Computed values

AlAgTeSe [I2$_1$2$_1$2$_1$] by HSEsol → magnetic moment 0.0 μB/atom
V$_2$CP MAX phase, without spin polarization by DFT-r2SCAN → atomic volume 11 A^3/atom
CrGa$_3$Cd$_2$O$_8$ [R$\bar{3}$m] by r2SCAN+U → crystal density 6.37 g/cm³, energy above the lowest-energy combination of other phases 0 meV per atom
γ-Mg$_2$GeO$_4$ by G0W0 from r2SCAN, before the exciton → computed G₀W₀ quasiparticle gap (excitonic effects neglected) 6.52 eV
AgCoNI3 [P-31m] by r2SCAN+U+rVV10 → E$_f$ -0.1 eV per atom
Fe$_2$CaO$_5$ [C2/c] by DFT-r2SCAN → magnetic moment 0.0 μB/atom
Pt3Sb2 [Ibam] by r2SCAN+D4 → computed band gap E$_g$ 0.0 eV
Bi2InO4I [P4/mmm] by DFT-r2SCAN → atomic volume 18 A^3/atom
elpasolite LuNaCs$_2$Br$_6$ by DD-RSH-CAM with spin-orbit coupling → computed band gap E$_g$ 7.3 eV
GdCoIrSi2 [I-4m2] by DFT-r2SCAN → E$_f$ -0.9 eV per atom
Tl6Ni5O2(PO4)4 [P-1] by r2SCAN+U → atomic volume 15 A^3/atom
MnPbCs$_2$F$_6$ [Fm$\bar{3}$m] by r2SCAN+U → E$_f$ -2.9 eV per atom
KRbTe [P6$_3$/mmc] by DFT-HSE06 → computed band gap E$_g$ 2.4 eV
CeFe3Rh12 [R-3m] by DFT-r2SCAN → atomic volume 14 A^3/atom
TiCs$_2$F$_6$ [Fm$\bar{3}$m] by DFT-r2SCAN → atomic volume 20 A^3/atom [experiment: TiCs2F6 (P-3m1): volume = 18.59 Å³/atom (295 K, diffraction)]
MnBeCl$_4$ [I$\bar{4}$2m] by r2SCAN+U → magnetic moment 0.0 μB/atom
LaLuB$_2$O$_6$ [R$\bar{3}$] by DFT-HSE06 → atomic volume 13 A^3/atom
CuTlSe [P4/nmm] by DFT-r2SCAN → atomic volume 23 A^3/atom
Ta$_2$CoNiTe$_2$ [R3m] by r2SCAN+rVV10 → computed band gap E$_g$ 0.0 eV
TiNbN2 [R3m] by DFT-r2SCAN → computed band gap E$_g$ 0.0 eV
RbClO3 [P213] by DFT-PBE → atomic volume 22 A^3/atom [experiment: RbClO3 (R3m): volume = 17.51 Å³/atom (diffraction)]
AgNaCsF$_6$ [P4/nmm] by DFT-r2SCAN → computed min. direct gap 0.51 eV
CrGe2O6 [P42/mnm] by r2SCAN+U (remark: the magnetic order is undecided) → maximum atomic magnetic moment μ$_{max}$ 1.75 μB, spontaneous magnetization 0.00 T, energy change from FM to the most stable non-FM ordering 0.0 meV per magnetic atom
Li2Fe3VO8 [Amm2] by DFT-HSE06 → computed min. direct gap 3.29 eV, crystal density 4.02 g/cm³